A (100) slab of VPd2 (space group Immm) (12.1 Å thick film) was studied in HISS, where its D(E) averaged from about 0.2 eV below to about 0.2 eV above EF equals 0.510 states/eV per atom.
Experimentally, ErPt (Pnma) has an ordered moment of 8.1 μB (polycrystal, for Er, 4.2 K, neutron diffraction). Within WC, ErPt (space group Pnma) is found to have a D(E) averaged from about 0.2 eV below to about 0.2 eV above EF of 8.594 states/eV per atom, a spin polarisation in the vicinity of the Fermi level of -95.56 % and a largest single-site spin moment (m_max) of 2.527 μ_B.